Calculated properties

Formula  Space group  System  lab value  Theory  Remark  Result
Na4HgP2  R-3m, no. 166  Ge dopant on a P site, substituted fraction x = 1/8  -  r²SCAN  -  theoretical max. energy gap near EF 0.625 eV; theoretical E_gap (HOMO-LUMO) 0.000 eV
GaAl5N6  Cm  -  -  PBE+D3(BJ)  -  theoretical max. energy gap near EF 3.730 eV; theoretical E_gap (HOMO-LUMO) 3.730 eV
Mo3SeS5  -  Br dopant on a S site (site 1 of 3) in a sheet, 20% Br doping  -  GGA-PBEsol  -  theoretical max. energy gap near EF 1.324 eV; theoretical E_gap (HOMO-LUMO) 0.000 eV
ordered Mg0.25Cd0.5Zn0.25Se  I-4, no. 82  Al dopant on a Mg site, substituted fraction x = 1/4  -  GGA-PBE  -  theoretical max. energy gap near EF 1.007 eV; theoretical E_gap (HOMO-LUMO) 0.000 eV
ZrSi5N8  I-4, no. 82  neutral N-site vacancy (next to 3 Si), 28-atom host supercell  -  vdW-DF-cx  -  theoretical max. energy gap near EF 1.222 eV; theoretical E_gap (HOMO-LUMO) 0.218 eV
ordered ZnGe0.5Si0.5N2  Pc, no. 7  neutral Si antisite on the Ge site, 32-atom host supercell  -  HSE06@PBE  -  theoretical max. energy gap near EF 4.019 eV; theoretical E_gap (HOMO-LUMO) 4.019 eV
Ag3Na5O4  I4/mmm  neutral Na-on-Ag antisite (site 1 of 2), 24-atom cell  -  LAK  -  theoretical max. energy gap near EF 0.864 eV; theoretical E_gap (HOMO-LUMO) 0.864 eV
SiC  P3m1, no. 156  neutral C-site vacancy (site 1 of 5), 40-atom host supercell  undoped SiC (hexagonal, P63mc): band gap 2.86 eV (single crystal)  GGA-PBEsol  -  theoretical max. energy gap near EF 0.858 eV; theoretical E_gap (HOMO-LUMO) 0.025 eV
TiSiN2O  Cc, no. 9  Cl dopant on an O site, 16.7% Cl doping  -  r²SCAN  -  theoretical max. energy gap near EF 2.520 eV; theoretical E_gap (HOMO-LUMO) 0.324 eV
ScGe2SbTe5  P3m1, no. 156  -  -  r²SCAN+rVV10  -  theoretical max. energy gap near EF 0.367 eV; theoretical E_gap (HOMO-LUMO) 0.367 eV
GeSi11  Pmm2, no. 25  Mg dopant on a Si site (site 2 of 7), substituted fraction x = 1/22  -  HSE  -  theoretical max. energy gap near EF 0.818 eV; theoretical E_gap (HOMO-LUMO) 0.818 eV
Mg2Zn5O7  R3m  -  -  r²SCAN+rVV10  -  theoretical max. energy gap near EF 1.440 eV; theoretical E_gap (HOMO-LUMO) 1.440 eV
LaYO3  P3m1  -  -  GGA-PBE  -  theoretical max. energy gap near EF 4.082 eV; theoretical E_gap (HOMO-LUMO) 4.082 eV
ordered Sn0.125Si0.875C  F-43m, no. 216  -  -  r²SCAN  -  theoretical max. energy gap near EF 1.737 eV; theoretical E_gap (HOMO-LUMO) 1.737 eV
PbSiC2  P3m1, no. 156  neutral Si-site vacancy (site 2 of 3), 36-atom host supercell  -  PBE0  -  theoretical max. energy gap near EF 0.421 eV; theoretical E_gap (HOMO-LUMO) 0.000 eV; net magnetic moment of the simulation cell (spin only) 0.000 μB; maximum site-projected spin moment 0.006 μB
Cd6S5Se  P3m1  Ag substituting for Cd (site 3 of 6), 16.7% Ag  -  PBE0  -  theoretical max. energy gap near EF 1.047 eV; theoretical E_gap (HOMO-LUMO) 0.000 eV
Si6C5Ge  P31m  -  -  HSE06@PBE  -  theoretical max. energy gap near EF 2.322 eV; theoretical E_gap (HOMO-LUMO) 2.322 eV
ordered Ga0.5Al0.5N  R-3m, no. 166  C dopant on a N site, 7.14% C doping  -  PBE0  doubtful: the moment doesn't fit the electron count, so bands are partly filled on this k-mesh  theoretical max. energy gap near EF 2.796 eV; theoretical E_gap (HOMO-LUMO) 0.000 eV; net magnetic moment of the simulation cell (spin only) 0.749 μB; maximum site-projected spin moment 0.147 μB
wurtzite-stannite Cu2CdGeS4  -  Br dopant on a S site (site 2 of 3), 12.5% Br doping  undoped Cu2CdGeS4 (orthorhombic, Pmn21): band gap 2.05 eV  HSEsol  -  theoretical max. energy gap near EF 0.550 eV; theoretical E_gap (HOMO-LUMO) 0.000 eV
rhombohedral CsGeBr3  R3m  In substituting for Ge, 1 in 7  -  GGA-PBE  -  theoretical max. energy gap near EF 0.456 eV; theoretical E_gap (HOMO-LUMO) 0.000 eV
alpha-Ge3N4  -  O dopant on a N site (site 4 of 4), substituted fraction x = 1/16  -  PBE+D3  -  theoretical max. energy gap near EF 1.637 eV; theoretical E_gap (HOMO-LUMO) 0.000 eV
α-Bi2SeO5  Aem2, no. 39  neutral O-site vacancy (site 4 of 6), 32-atom host supercell  -  PBE+D3  -  theoretical max. energy gap near EF 1.556 eV; theoretical E_gap (HOMO-LUMO) 1.556 eV
ordered Ge0.25Si0.75O2  Cmmm, no. 65  -  -  HSE  -  theoretical max. energy gap near EF 5.608 eV; theoretical E_gap (HOMO-LUMO) 5.608 eV
Cd4S3Se  P-43m  Sb substituting for S, 1 in 12  -  GGA-PBEsol  doubtful: the moment doesn't fit the electron count, so bands are partly filled on this k-mesh  theoretical max. energy gap near EF 0.215 eV; theoretical E_gap (HOMO-LUMO) 0.000 eV
ordered Sn0.5Ge0.25Si0.25O2  I-4, no. 82  -  -  PBE0@PBE  -  theoretical max. energy gap near EF 4.127 eV; theoretical E_gap (HOMO-LUMO) 4.127 eV
Na3AsSe3  P213, no. 198  Si dopant on an As site, substituted fraction x = 1/4  -  HSE06@PBE  doubtful  theoretical max. energy gap near EF 1.426 eV
Zn3InGaO6  R3m  Mg substituting for In, 1 in 4  Zn3InGaO6 (amorphous): optical gap 2.95 eV (298 K, nominal target composition, film Zn content differs, Tauc plot)  vdW-DF-cx  -  theoretical max. energy gap near EF 1.311 eV; theoretical E_gap (HOMO-LUMO) 0.000 eV
MgF2  Pa-3, no. 205  S dopant on a F site, substituted fraction x = 1/16  undoped MgF2 (P42/mnm): band gap 12.2 eV  HSE06@PBE  -  theoretical max. energy gap near EF 3.593 eV; theoretical E_gap (HOMO-LUMO) 2.751 eV; net magnetic moment of the simulation cell (spin only) 1 μB; maximum site-projected spin moment 0.436 μB
ordered Sn0.75Si0.25O2  R-3, no. 148  -  -  HSEsol  -  theoretical max. energy gap near EF 2.870 eV; theoretical E_gap (HOMO-LUMO) 2.870 eV
wurtzite InN  P63mc, no. 186  neutral N-site vacancy, 36-atom host supercell  undoped InN (P63mc): band gap 0.7 eV (photoluminescence)  GGA-PBEsol  -  theoretical max. energy gap near EF 0.823 eV; theoretical E_gap (HOMO-LUMO) 0.000 eV
ferroelectric LiTaO3  R3c, no. 161  -  band gap 4.7 eV  GGA-PBE  -  theoretical max. energy gap near EF 3.719 eV; theoretical E_gap (HOMO-LUMO) 3.719 eV
LaYNb2O8  C2, no. 5  Mo dopant on a Nb site (site 2 of 2), substituted fraction x = 1/4  -  HSE06+D3(BJ)-ATM  -  theoretical max. energy gap near EF 2.270 eV; theoretical E_gap (HOMO-LUMO) 1.842 eV; net magnetic moment of the simulation cell (spin only) 1 μB; maximum site-projected spin moment 0.463 μB